Lu1 O8 S2 Tl1 (C2/m) | r2SCAN+rVV10 | formation energy per atom -2.06 eV atom⁻¹
rhombohedral AlF₃ | r²SCAN (remark: without LO-TO splitting) | highest phonon wavenumber at q = 0 (without LO–TO splitting) 700 1/cm
Bi5 La3 Mg1 (P6₃/mcm) | PBEsol, Reuss's bound at 300 K | bulk modulus in the Reuss approximation at 300 K calculated with the PBEsol functional 52.3 GPa
O2 Rb1 Sb1 (C2/c) | HSE | calculated minimum vertical gap between the valence and conduction bands 3.13 eV
Ir7 Sc4 Si6 (Im3̄m) | r²SCAN | volume 15.2 Å³ per atom
Al2 Ca3 Mg3 Pd1 (P6̄2m) | LDA | magnetization M 0.00 μB/atom
CaTiSiO5 (C2/c) | r2SCAN+rVV10 | magnetization M 0.00 μB/atom
Cl10 Hf3 (P1̄) | GGA-PBEsol | calculated energy band gap 0.96 eV
Mo1 O8 Si1 Sm2 (I4̄) | r²SCAN (remark: without LO-TO splitting) | highest phonon wavenumber at q = 0 (without LO–TO splitting) 909 1/cm
Ba3 I8 Ra5 Te8 (Cm) | r²SCAN | volume 42.3 Å³ per atom
Hf1 O4 Ti1 (I4̄m2) | r²SCAN | formation energy per atom -3.52 eV atom⁻¹; vs lab value: Hf1 O4 Ti1 (orthorhombic alpha-PbO2 type, disordered, Pbcn): formation enthalpy = -2034 kJ/mol (powder, 298 K, oxide-melt solution calorimetry with tabulated oxide enthalpies)
Ba1 Rh2 Si2 (I4/mmm) | PET-OMAD, Reuss's bound at 300 K, on a structure that the potential relaxed and DFT didn't | K_R (300 K, MLIP) 62.5 GPa
perovskite-type YRh3B (Pm-3m) | r²SCAN | crystal density 9.31 g/cm³ | energy above the convex hull of competing phases -52 meV/atom | cohesive energy (E_coh) 6.14 eV atom⁻¹ | total density of states (TDOS) at E_F 0.58 per eV per atom
InNbO3 (I41md) | an independent-particle absorption spectrum (r2SCAN, shifted to HSE06's gap) | birefringence value (Δn) at λ = 589 nm 0.172 | index of refraction n for 589 nm light 2.75 | calculated absorption onset offset E_onset − E_g 0.55 eV
Tl4SiS4 (I-4) | r2SCAN+rVV10 | formation energy per atom -0.54 eV atom⁻¹
C1 Ca1 N4 Ti4 (R3̄m) | r²SCAN | volume 10.4 Å³ per atom